PET-MAD-S 1.6 (machine-learned potential) gives GaAl2As3 (space group I-4m2, no. 119) an atomic volume of 22.9 A^3/atom.

DFT (LDA) gives hcp titanium an atomic volume of 16.1 A^3/atom. Experiment gives Ti (P63/mmc) a volume of 17.64 Å³/atom (diffraction).

optB88-vdW predicts that NaNbN2 (space group R-3m) (+1% uniaxial strain along [1-100]) has an atomic volume of 12.2 A^3/atom.

PET-OMAD-S (machine-learned potential) gives Ga2B2N3Sb (space group Amm2, no. 38) an atomic volume of 22.0 A^3/atom.

SevenNet-0 (machine-learned potential) predicts that MgZnO2 (space group C2/m, no. 12) (under 7.5 GPa) has an atomic volume of 9.5 A^3/atom.

DFT-PBE predicts that NaZnP (space group P4/nmm, no. 129) has an atomic volume of 19.0 A^3/atom.

Tersoff (force field) predicts that Ge5Si3 (space group Cm, no. 8) (under biaxial strain of +2% in the (001) plane) has an atomic volume of 22.2 A^3/atom.

vdW-DF-cx predicts that SnVS3Se (space group P3m1, no. 156) (under 6 GPa) has an atomic volume of 17.9 A^3/atom.